Calculated properties

| Formula | Symmetry | experiment | Functional | Remark | Result |
|---|---|---|---|---|---|
| Zn2HgSe2Te | Cm, #8 | - | DFT (LDA) | - | G_VRH 20.67 GPa; aggregate Young's modulus Y (VRH) 55.42 GPa; ν (Hill average) 0.341; longitudinal wave velocity of the polycrystalline aggregate 3.581 km s⁻¹; transverse acoustic velocity vT in polycrystalline form 1.760 km s⁻¹; ΘD (elastic) 199.7 K |
| Tl3VSe2S2 | Fmm2, #42 | - | r2SCAN+SOC | - | cell volume per atom 28.5 Å³/atom |
| rutile ruthenium dioxide | - | highest zone-centre phonon 716 cm⁻¹ (rutile, single crystal, B2g, highest of Raman-active modes only, Raman scattering) | hybrid DFT (HSE06) | without LO-TO splitting | highest Γ-point phonon frequency 716 cm-1 |
| wurtzite aluminum nitride | - | volume 10.43 Å³/atom (diffraction) | DFT (PBEsol) | - | cell volume per atom 10.5 Å³/atom |
| TaNbPt2Pd8 | C2/m, #12 | - | r2SCAN+SOC | - | electronic density of states near the Fermi level (within about 0.4 eV) 0.603 states/eV per atom |
| K3Ag3Bi2 | R-3m, #166 | - | DFT (PBEsol) | - | cell volume per atom 30.8 Å³/atom |
| Heusler HfRh2Al | - | - | r2SCAN+SOC | - | calculated band gap Eg 0.00 eV |
| K2NbBiO6 | Fm-3m, #225 | - | DFT (r2SCAN) | - | length of lattice vector a 8.159 angstrom; density 5.822 g cm⁻³; ⟨dNN⟩ 2.174 angstrom |
| CsCdGaCl6 | P312, #149 | - | MS-B86bl | - | average electron effective mass 0.94 m₀ |
| HgZn4S4Te | R3m, #160 | - | PET-MAD-S 1.6+D3(BJ) (machine-learned potential) | - | wavenumber of the lowest-lying optical phonon at the Brillouin zone centre (negative if imaginary) 25.64 cm-1; isotropic average of the lattice thermal conductivity tensor at room temperature 2.344 W/(m K); κL (⊥ c, 300 K) 3.188 W/(m K); lattice contribution to the c-axis thermal conductivity at room temperature 0.654 W/(m K); isotropic average of the lattice thermal conductivity tensor at room temperature in the absence of isotopic disorder 2.423 W/(m K) |
| Hf3TiC2N2 | Pmm2 | - | MACE-MPA-0 (machine-learned potential) | - | G_VRH 187.7 GPa; aggregate Young's modulus Y (VRH) 458.7 GPa; ν (Hill average) 0.222; longitudinal wave velocity of the polycrystalline aggregate 6.788 km s⁻¹; transverse acoustic velocity vT in polycrystalline form 4.056 km s⁻¹; ΘD (elastic) 591.0 K |
| LaHI2 | R3m | - | HSE06+D3 | - | calculated band gap Eg 4.09 eV |
| Ga4Al2AsSb5 | P3m1 | - | DFT (PBEsol) | - | E_form -0.13 eV atom⁻¹ |
| Ca3AlGa2Si2NbO14 | C2, #5 | - | PET-MAD-S 1.6 (machine-learned potential) | - | cell volume per atom 12.2 Å³/atom |
| LaYNb2O8 | I-4, #82 | - | DFT (r2SCAN) | - | E_form -3.49 eV atom⁻¹ |
| MgSbS2Br | C2/m, #12 | - | DFT (PBEsol) | - | static dielectric constant κ 24.2 |